crystal; symmetry; system; theory; remark; result; experiment
SbPO4; P21/m; sheet, 1 layer; r2SCAN+D3(BJ); -; cleavage energy Ecl 0.52 J/m^2; -
rhombohedral InSbSeTe₂; R3m; -; DFT (LDA); -; computed E_gap (HOMO-LUMO) 0.000 eV; -
trigonal S; P3₂21; As_S, substituted fraction x = 1/27; PBE+D3(BJ); -; "total spin magnetic moment of the cell 1 μB; largest local spin magnetic moment μ_spin 0.684 μB"; -
BaHgO2; R-3m; -; DFT-PBEsol; -; "cell length a 4.096 Å; c 19.21 Å"; a = 4.099, c = 19.355 Å (powder, diffraction)
CoNi2Si6; Immm; Sb substituting for Si (next to 2 Co and 2 Ni), 1 in 24; MACE-MPA-0 (machine-learned potential); -; substitutional energy 1.54 eV; -
rhombohedral ReAg₂Cl₆; R3̄; -; DFT-PBE; -; computed band gap 0.76 eV; -
wurtzite AlN; P63mc; (11-20) surface, 7.8 Å film; PET-OMat-S+D3(BJ) (machine-learned potential); -; surface energy per unit area 2.73 J/m^2; -
rhombohedral KYF₂I₂; R3m; S_I (6-fold site), substituted fraction x = 1/8; PBE+D3(BJ); doubtful: the moment doesn't fit the electron count, so bands are partly filled on this k-mesh; "total spin magnetic moment of the cell 0.556 μB; largest local spin magnetic moment μ_spin 0.122 μB"; -